1. monoclinic ZnH4O2BrCl (space group #8): GGA-PBEsol calculated minimum direct energy gap 3.453 eV
2. orthorhombic SnSi3 (space group #59), -2.25% (010) biaxial strain: HSE calculated electronic band gap 0.5 eV
3. Mg3Sc4Cu (space group P4/mmm): SevenNet-0 (machine-learned potential) (remark: doubtful: it relaxed to a cell whose proportions differ from the given one's by over 8%) K0 61 GPa
4. tetragonal V3Mo2Rh (space group #123): rev-vdW-DF2 mean density of states in a window of roughly ±0.2 eV centred on EF 0.859 states/eV per atom
5. orthorhombic SrSn4S5 (space group #71): PET-OMAD-S (machine-learned potential) Γ-point frequency of the computational cell's topmost phonon branch 244.8 cm^-1
6. tetragonal BaLaCuO4 (space group #107): HSE (remark: doubtful: it relaxed to a cell whose proportions differ from the given one's by over 8%) lowest zone-centre optic mode frequency (negative when imaginary) 94.89 cm^-1
7. rhombohedral KAsF6 (space group #148): GGA-PBEsol volume per atom 15 Å^3/atom; vs experiment: volume 14.17 Å³/atom (291 K, diffraction)
8. monoclinic WRe2S2Se4 (space group #8): PET-OMat-S+D3(BJ) (machine-learned potential) Hill-averaged shear modulus GH 32.42 GPa, Young's modulus (Voigt–Reuss–Hill average) 80.60 GPa, Poisson's ratio (Hill) 0.243